When a neutral Fe vacancy in L12 Ni3Fe in Pm-3m (32-atom cell) is calculated with PBE, the density of electronic states g(E) within roughly 0.4 eV on either side of the Fermi level is 0.889 states/eV per atom, the spin polarization near the Fermi level is -54.97 %, the total magnetization of the cell is 35.2 μ_B and the max. atomic spin moment ms is 2.904 μ_B.

When tetragonal ordered Hf0.5Zr0.5Si0.5Ge0.5O4 in I-4, no. 82 is calculated with LDA (remark: doubtful: it includes the strain energy of another functional's geometry), the E_f is -3.20 eV per atom.

When Sn substituting for In in CuInF4 in C2/m (1 in 5) is calculated with RPBE (remark: doubtful: it includes the strain energy of another functional's geometry), the ΔE_sub is -0.09 eV.

When Sb substituting for Te in Ga4TeSeS2 in P3m1 (1 in 4) is calculated with PBE+rVV10L (remark: doubtful: the moment doesn't fit the electron count, so bands are partly filled on this k-mesh), the total magnetization of the cell is 0.549 μ_B and the max. atomic spin moment ms is 0.102 μ_B.

We ran r²SCAN on As substituting for Se in Mg6S5Se in P3m1 (1 in 4) (remark: doubtful: it includes the strain energy of another functional's geometry) and found that its ΔE_sub is 3.04 eV.

We ran PBE on a Sb-for-Te substitution in a sheet of B2CTe (11.1% Sb) (remark: doubtful) and found that its density of electronic states g(E) within roughly 0.4 eV on either side of the Fermi level is 0.218 states/eV per atom.

We ran PET-OMat-S (machine-learned potential) on orthorhombic Fe4SrBaP3Br3 in Amm2, no. 38 and found that its bulk modulus K is 35 GPa.

We ran HSE06@PBE on a (10-10)-oriented 6H-ZnS surface (4.4 Å film) and found that its ionisation energy is 5.67 eV. Measurements on ZnS (phase not stated) find an ionisation energy of 7.5 eV (photothreshold).

When monoclinic TiCdCl6 in C2, no. 5 is calculated with LDA (remark: without LO-TO splitting), the highest optical phonon frequency at Γ is 334 cm-1.

When a (010)-oriented orthorhombic Ga3P2As surface in Imm2, no. 44 (17.5 Å film) is calculated with PBEsol, the surface energy per unit area is 0.88 J m-2.

When a (010)-oriented orthorhombic ordered In0.2Ga0.6Al0.2As surface in Imm2, no. 44 (8.1 Å film) is calculated with PBEsol, the EA is 4.08 eV.

When cubic ordered ZnSe0.75S0.25 in P-43m, no. 215 is calculated with revPBE, the energy of mixing ΔE_mix (reference states: ZnS and ZnSe, both in space group F-43m) is 7.389 meV/atom.

When cubic Fe2CoO4 in Fd-3m, no. 227 is calculated with PBE, the density of electronic states g(E) within roughly 0.4 eV on either side of the Fermi level is 0.750 states/eV per atom, the spin polarization near the Fermi level is -94.76 % and the max. atomic spin moment ms is 2.289 μ_B.

We ran r²SCAN on kieserite-type MgH2SeO5 in C2/c and found that its computed largest spacing between adjacent energy levels near the Fermi level is 4.054 eV and its computed gap between the highest occupied and lowest unoccupied levels is 4.054 eV.

When a (010)-oriented film of Ta2O5 (about 13 Å thick, with Se for the outermost O) is calculated with LDA, the density of electronic states g(E) within roughly 0.2 eV on either side of the Fermi level is 0.396 states/eV per atom.

When orthorhombic Cd3Nb2Sb2P2 in Cmm2, no. 35 is calculated with PET-OMAD-S (machine-learned potential), the V/N is 24.3 Å³/atom.

We ran HSE06 on monoclinic PtHfSSe3 in Pm, no. 6 and found that its computed direct band gap is 1.154 eV.

When a Pb-for-In substitution in hexagonal Al3InC3 in P-6m2, no. 187 (1 in 4) is calculated with r²SCAN (remark: doubtful: it includes the strain energy of another functional's geometry), the ΔE_sub is 0.81 eV.

We ran PBEsol on trigonal CSi3 in P3m1, no. 156 and found that its V/N is 14.5 Å³/atom.

We ran PBE+D3 on an In-for-Si substitution (site 2 of 2) in monoclinic ordered Sn0.25Si0.75O2 in C2, no. 5 (1 in 6) (remark: doubtful: it includes the strain energy of another functional's geometry) and found that its ΔE_sub is 6.57 eV.

When a (11-20)-oriented hexagonal CuAu surface in P-6m2, no. 187 (8.6 Å film) is calculated with MACE-MPA-0 (machine-learned potential), the surface energy per unit area is 0.88 J m-2.

We ran EAM (force field) on Fe6Co4NiPt in C2/m (remark: doubtful: it relaxed to a cell whose proportions differ from the given one's by over 8%) and found that its G_Hill is 70.02 GPa, its VRH Young's modulus is 188.0 GPa and its highest Gamma-point phonon wavenumber of the calculated cell is 321.1 cm-1.

We ran PBE on bcc Mo and found that its V/N is 15.8 Å³/atom. In the lab, it shows a volume of 15.57 Å³/atom (diffraction).

We ran PBE+U on a neutral O vacancy defect in rocksalt CdO (32-atom cell) and found that its density of electronic states g(E) within roughly 0.4 eV on either side of the Fermi level is 0.037 states/eV per atom.

We ran LDA on a (11-20)-oriented rhombohedral AlBNSb surface in R3m, no. 160 (10.2 Å film) and found that its workfunction is 4.29 eV.

We ran PBEsol on WMoC in P3m1 (remark: without LO-TO splitting) and found that its highest optical phonon frequency at Γ is 638 cm-1.

We ran RPBE on a (100)-oriented orthorhombic ordered InP0.8As0.2 surface in Imm2, no. 44 (6.4 Å film) and found that its computed Eg is 0.75 eV.

When monoclinic ordered Cd1.5Hg1.5Zn2BeS6 in Cm, no. 8 is calculated with r²SCAN, the average electron effective mass is 0.17 m0.

We ran PBE on a (100)-oriented monoclinic AgAu5 surface in C2/m, no. 12 (21.5 Å film) and found that its workfunction is 5.08 eV.

We ran PBE+D3(BJ) on a (11-20)-oriented trigonal LuLaO3 surface in P3m1, no. 156 (7.5 Å film) (remark: doubtful: it includes the strain energy of another functional's geometry) and found that its surface energy per unit area is 1.26 J m-2.

We ran r2SCAN+rVV10 on Nb2Se3Te in P3m1 (under +1% of biaxial strain in the (0001) plane) (remark: doubtful) and found that its density of electronic states g(E) within roughly 0.4 eV on either side of the Fermi level is 0.702 states/eV per atom.

We ran LDA on a (11-20)-oriented rhombohedral BAlAsBi surface in R3m, no. 160 (5.9 Å film) and found that its surface energy per unit area is 0.75 J m-2.